DFT results

compound  symmetry  case  functional  remark  result  expt.
Al5 Cu3 Ru2  P4/mmm  -  SevenNet-l3i5 (machine-learned potential)  -  bulk elastic modulus 142 GPa  -
LuAlTa2O8  P2  -  DFT (PBE)  -  mass per unit volume 8.309 g/cm3; average nearest-neighbor distance 1.949 angstrom; unit-cell edge length a 4.766 angstrom; b-axis length 5.693 angstrom; unit cell dimension c 5.096 angstrom; lattice angle β of the conventional cell 90.88 degrees  -
ordered GaP0.8As0.2  Cm  -  GFN1-xTB (tight binding)  -  bulk elastic modulus 67 GPa  -
Al3 Co1  P4/mmm  -  DFT (PBE)  -  mass per unit volume 4.091 g/cm3; average nearest-neighbor distance 2.546 angstrom; unit-cell edge length a 2.755 angstrom; unit cell dimension c 7.482 angstrom; Co-site bond length averaged over the 12 nearest neighbours 2.569 angstrom  -
HfSnSi2O8  I-4m2  +2% biaxial strain in the (110) plane  DFT (PBE)  -  unit-cell edge length a 6.618 angstrom; unit cell dimension c 6.187 angstrom; mass per unit volume 5.906 g/cm3; average nearest-neighbor distance 1.740 angstrom; distance from tin to the closest atom in its first coordination shell 2.136 angstrom; longest Sn bond length in the first coordination shell 2.328 angstrom  -
B2 In1 N2 Sb1  P3m1  -  rev-vdW-DF2  -  electronic DOS in a window of about ±0.2 eV centered on the Fermi energy 0.127 states/eV per atom  -
Mo3Ni2C  P4132  -  DFT (PBE)  -  largest on-site spin moment 0.000 Bohr magnetons  -
In1 S2 Ta1  P-6m2  -  PW91  -  E_f -0.90 eV/atom  -
O3 Pb1 Ti1  Amm2  -  rev-vdW-DF2  -  mean atomic volume 12.5 Å³/atom  O3 Pb1 Ti1 (P4mm): volume 12.66 Å³/atom (90 K, diffraction)
bct Si  I4/mmm  -  Tersoff (force field)  -  bulk elastic modulus 89 GPa  Si (Fd-3m): bulk modulus 97.83 GPa (single crystal, from single-crystal elastic constants)
ordered Al0.5In0.5N  P3m1  -  DFT (PBEsol)  -  calculated bandgap 0.93 eV  Al0.5In0.5N (alloy, wurtzite, P63mc): optical gap 2.56 eV (film, sputtered on sapphire, degenerate n-type 10^20-10^21 cm-3, Burstein-Moss shifted)
hexagonal La2O3  -  uniaxial strain ε = +1.5% along [1-100]  MACE-MPA-0 (machine-learned potential)  without LO-TO splitting  ω_max(Γ) 409 cm⁻¹  unstrained La2O3 (P-3m1): highest zone-centre phonon 408 cm⁻¹ (single crystal, Raman spectroscopy)
N3 Nb1 Ti2  Cmcm  -  DFT (PBEsol)  -  mass per unit volume 6.558 g/cm3; average nearest-neighbor distance 2.104 angstrom; unit-cell edge length a 4.274 angstrom; b-axis length 12.78 angstrom; unit cell dimension c 4.276 angstrom  -
Ni1 Pd1 Si1  P-62m  uniaxial strain ε = +3% along [0001]  DFT (PBEsol)  -  calculated bandgap 0.00 eV  -
S8 Sb1 Ta1  P422  -  PET-OMat-S (machine-learned potential)  -  bulk elastic modulus 46 GPa  -
S3 Se1 Ti1 W1  P3m1  -  GFN1-xTB (tight binding)  doubtful: it relaxed to a cell whose proportions differ from the given one's by over 8%; without LO-TO splitting  ω_max(Γ) 434 cm⁻¹  -
Ga6AlP2As5  Cm  -  MS2  -  electron band mass 0.08 m_0  -
Mo3CrS4Se4  P3m1  -  rVV10  without LO-TO splitting  ω_max(Γ) 435 cm⁻¹  -
F2 O9 Sn2 V4  C2/m  -  PBE+U  -  unit-cell edge length a 14.49 angstrom; b-axis length 3.912 angstrom; unit cell dimension c 10.26 angstrom; lattice angle β of the conventional cell 132.2 degrees  -
delafossite YCuO2  R-3m  +0.5% uniaxial strain along [0001]  SevenNet-0 (machine-learned potential)  without LO-TO splitting  ω_max(Γ) 683 cm⁻¹  -
Nb1 Pt1 Y1 Zn1  Pm  -  DFT (PBE)  -  distance from niobium to the closest atom in its first coordination shell 2.635 angstrom; longest Nb bond length in the first coordination shell 3.413 angstrom  -
Al1 As1  P6_3mc  at the lattice parameters of AlP  GW (G₀W₀@LDA)  -  calculated bandgap 2.19 eV  unstrained Al1 As1 (F-43m): band gap 2.17 eV (indirect, approximate)
Au2 Ga5  I4/mmm  external pressure of 8 GPa  TPSS  -  mean atomic volume 16.1 Å³/atom  -
B4 Ca2 Co2 Rh3  Fmmm  -  DFT (PBE)  -  E_f -0.51 eV/atom  -
L10-ordered IrMn  -  (110) biaxial strain, ε = +2.4%  DFT (PBE)  -  net magnetization 0.00 Bohr magnetons per atom  -
Pt2SSe3  -  sheet, +2.4% biaxial strain in its plane  DFT (PBE)  -  energy difference ΔE with respect to the unstrained lattice 13.09 meV atom⁻¹; mean in-plane stress (σxx + σyy)/2 (negative in compression) 2.135 N/m  -
Fe3Ni5Pt8  Amm2  -  PET-OMat-S (machine-learned potential)  -  bulk elastic modulus 195 GPa  -
C1 Ni3 Zn1  Pm-3m  -  r2SCAN meta-GGA  -  electronic DOS in a window of about ±0.2 eV centered on the Fermi energy 0.790 states/eV per atom  -
O1 Te1 W1  -  freestanding sheet  HSE06 hybrid DFT  -  E_vac − E_VBM 4.06 eV  -
Al1 Mo1 Ru2  Fm-3m  -  DFT (PBEsol)  -  bulk elastic modulus 266 GPa  -
ordered Zr0.5Ti0.5Si  P2_1/m  -  DFT (PBE)  -  mean atomic volume 16.5 Å³/atom  -
Cu1 I1  -  freestanding sheet, ΔL/L0 = +3% along the in-plane direction orthogonal to a shortest lattice vector, other dimensions clamped  HSEsol  -  electron affinity χ 2.45 eV  -